Computed values

Q: What does GGA-PBE give for CsLiTa2O6 in Pmm2 (remark: doubtful)?
A: The effective mass of electrons is 0.64 m_0.

Task: estimate the GGA-PBEsol result for TiMo2SnSe8 in C2/m, No. 12 ([001] axis strained uniaxially by -3%).
Answer: maximum first-shell Sn–neighbour separation r_max 2.737 Å and mean transverse strain ε_trans 0.685 %

Task: estimate the PBE0@PBE result for a 2D form of ordered WS1.5Se0.5.
Answer: calculated minimum direct band gap 2.930 eV

Task: estimate the r²SCAN result for TiWC in P3m1, No. 156 ((10-10) plane strained biaxially by +2%, remaining dimensions unchanged).
Answer: mean nearest-neighbour (NN) spacing 2.128 Å, minimum first-shell distance around Ti 2.122 Å and maximum first-shell Ti–neighbour separation r_max 2.146 Å

Task: estimate the LDA result for Ta2WReS8 in Pmm2, No. 25 ((010) biaxial strain, ε = +2%).
Answer: density of states N(E) averaged over approximately E_F ± 0.4 eV 0.217 states/eV per atom

When Ag2O (Pn-3m) is measured, the volume is 17.98 Å³/atom (diffraction).
Q: What does CHGNet 0.3.0 (machine-learned potential) give for cuprite-type silver oxide?
A: The volume is 19.1 Å³/atom.

Task: estimate the GGA-PBE result for NaLuO2 in I41/amd, No. 141.
Answer: volume 12.9 Å³/atom

Q: What does LDA give for Sc2Ge2Te5 in P-3m1, No. 164 (ordered P-3m1 structure with 43% unlike-atom pairs) (remark: doubtful: it includes the strain energy of another functional's geometry)?
A: The formation energy from the elements is -0.66 eV/atom.

As measured, unstrained Ta0.5Hf0.5C (alloy, rock salt, Fm-3m) has a density of 13.6 g/cm³ (X-ray diffraction).
Task: estimate the GGA-PBEsol result for HfTaC2 in P-4m2, No. 115 ((100) biaxial strain, ε = +1%).
Answer: c 4.964 Å, D_calc 10.79 g/cm^3, mean nearest-neighbour (NN) spacing 2.101 Å, minimum first-shell distance around Ta 2.077 Å, maximum first-shell Ta–neighbour separation r_max 2.086 Å and ε_zz (z normal to the (100) plane) -0.910 %

Q: What does GGA-PBE give for NbSe2Br2 in C2/m (+1.2% biaxial strain in the (001) plane) (remark: doubtful)?
A: The effective mass of electrons is 0.56 m_0.

Q: What does PBEsol+D3 give for ordered Si0.25Ge0.75O2 in Immm, No. 71 ((001) biaxial strain, ε = -3%)?
A: The volume is 8.6 Å³/atom.

As measured, Mg3Sb2 (P-3m1) has a volume of 26.18 Å³/atom (diffraction).
Task: estimate the LDA result for Mg3Sb2 (magnesium antimonide) in Pn-3m, No. 224.
Answer: volume 28.7 Å³/atom

Q: What does GGA-PBEsol give for CdMn2O3 in C2/m, No. 12 (FM state)?
A: The volume is 11.5 Å³/atom.

Task: estimate the HSE06 result for β-molybdenum disilicide in P6222, No. 180.
Answer: calculated band gap E_g 0.56 eV

When AuCu3 (Pm-3m) is measured, the volume is 13.08 Å³/atom (diffraction).
Task: estimate the GGA-PBE result for L12 AuCu3 in Pm-3m.
Answer: volume 13.7 Å³/atom

Task: estimate the PBE+U result for Eu2YNi9Ga6 in P6/mmm, No. 191.
Answer: magnetic moment 0.78 μ_B/atom